Ni2PdIn (P4/mmm) | HSE (remark: doubtful: it relaxed to a cell whose proportions differ from the given one's by over 8%; without LO-TO splitting) | top zone-centre optical mode: 213 cm⁻¹
NbReMo2Se8 (Pmm2), +1.5% biaxial strain in the (010) plane | rVV10 (remark: without LO-TO splitting) | top zone-centre optical mode: 300 cm⁻¹
Zr2MoAu (Fm-3m), +1% biaxial strain in the (001) plane | PET-OMat-S (machine-learned potential) (remark: without LO-TO splitting) | top zone-centre optical mode: 193 cm⁻¹
Li3Tl2Br5 (C2/m), +1% biaxial strain in the (001) plane, other dimensions held | GGA-PBEsol (remark: without LO-TO splitting) | top zone-centre optical mode: 334 cm⁻¹
trigonal Ga₅Al₃N₇P (#156) | MACE-MPA-0 (machine-learned potential) (remark: without LO-TO splitting) | top zone-centre optical mode: 753 cm⁻¹
monoclinic Mg₂Cd₄S₃Se₃ (#8), constrained to the Mg₂Pb₄S₃Se₃ lattice | MACE-MPA-0 (machine-learned potential) (remark: without LO-TO splitting) | top zone-centre optical mode: 289 cm⁻¹
Ag2Ni3As (R-3m) | GGA-PBEsol (remark: without LO-TO splitting) | top zone-centre optical mode: 343 cm⁻¹
rhombohedral CsLiS (#166) | PET-OMAD-S (machine-learned potential) (remark: without LO-TO splitting) | top zone-centre optical mode: 446 cm⁻¹
hexagonal TiNiSi (#186) | GGA-PBEsol (remark: without LO-TO splitting) | top zone-centre optical mode: 390 cm⁻¹
tetragonal ZrTiAg (#107), -1% uniaxial strain parallel to [100] | PET-OMat-S (machine-learned potential) (remark: without LO-TO splitting) | top zone-centre optical mode: 247 cm⁻¹
C40 moly disilicide, under biaxial strain of -2.4% in the (101̄0) plane | BEEF-vdW (remark: without LO-TO splitting) | top zone-centre optical mode: 445 cm⁻¹; vs experiment: unstrained MoSi2 (I4/mmm): highest zone-centre phonon 440 cm⁻¹ (Raman scattering)
half-Heusler TiRhSb (#216) | r²SCAN (remark: without LO-TO splitting) | top zone-centre optical mode: 231 cm⁻¹
orthorhombic NiAgCu₃ (#44), +3% equibiaxial strain in (001), other strain components zero | GGA-PBEsol (remark: without LO-TO splitting) | top zone-centre optical mode: 222 cm⁻¹
tetragonal CaPd₂Au₄ (#139) | PET-MAD-S 1.6 (machine-learned potential) (remark: without LO-TO splitting) | top zone-centre optical mode: 213 cm⁻¹
cubic Fe₃Si (triiron silicide) (#225) | r²SCAN (remark: without LO-TO splitting) | top zone-centre optical mode: 346 cm⁻¹
cubic MgHfNi₂ (#225) | r²SCAN (remark: without LO-TO splitting) | top zone-centre optical mode: 304 cm⁻¹
hexagonal Ca₂Cu₂SiGe (#187) | r²SCAN (remark: doubtful: it relaxed to a cell whose proportions differ from the given one's by over 8%; without LO-TO splitting) | top zone-centre optical mode: 319 cm⁻¹
rhombohedral Ti₂N (dititanium nitride) (#166) | GGA-PBEsol (remark: without LO-TO splitting) | top zone-centre optical mode: 635 cm⁻¹
tetragonal Rh₅Cu (#123), pressurized to 4 GPa | r²SCAN (remark: without LO-TO splitting) | top zone-centre optical mode: 261 cm⁻¹
trigonal Li₄Se₃S (#156) | MACE-MPA-0 (machine-learned potential) (remark: without LO-TO splitting) | top zone-centre optical mode: 312 cm⁻¹
monoclinic AgGa₂S₃I (#8) | MACE-MPA-0+D3(BJ) (machine-learned potential) (remark: without LO-TO splitting) | top zone-centre optical mode: 350 cm⁻¹
orthorhombic Cd₄SnS₃Se₂ (#44) | PET-OMAD-S (machine-learned potential) (remark: without LO-TO splitting) | top zone-centre optical mode: 225 cm⁻¹
Cd4Bi (P-3m1), on the lattice of In4Bi | r²SCAN (remark: without LO-TO splitting) | top zone-centre optical mode: 98 cm⁻¹
KNa3Te2 (P-4m2) | GGA-PBEsol (remark: without LO-TO splitting) | top zone-centre optical mode: 183 cm⁻¹
orthorhombic La₂ScSi₂ (#71) | PET-OMAD-S (machine-learned potential) (remark: without LO-TO splitting) | top zone-centre optical mode: 332 cm⁻¹
Li2ClBr (R-3m) | GGA-PBEsol (remark: without LO-TO splitting) | top zone-centre optical mode: 382 cm⁻¹
orthorhombic Mg₂Zn₂S₃Te (#65), constrained to the Mg₂Cd₂S₃Te lattice | HSE (remark: without LO-TO splitting) | top zone-centre optical mode: 261 cm⁻¹
KScPo2 (P63/mmc) | GGA-PBEsol (remark: without LO-TO splitting) | top zone-centre optical mode: 224 cm⁻¹
tetragonal Cd₄SnSiO₈ (#82) | r2SCAN+D3(BJ)-ATM (remark: without LO-TO splitting) | top zone-centre optical mode: 885 cm⁻¹
rhombohedral ZnIn₄N₄S (#160), +2% equibiaxial strain in (0001), other strain components zero | PET-OMAD-S (machine-learned potential) (remark: without LO-TO splitting) | top zone-centre optical mode: 556 cm⁻¹
RbLiGa2S4 (I-4), +1% biaxial strain in the (100) plane | HSE (remark: without LO-TO splitting) | top zone-centre optical mode: 368 cm⁻¹
tetragonal YRuZn₂ (#139) | GGA-PBEsol (remark: without LO-TO splitting) | top zone-centre optical mode: 241 cm⁻¹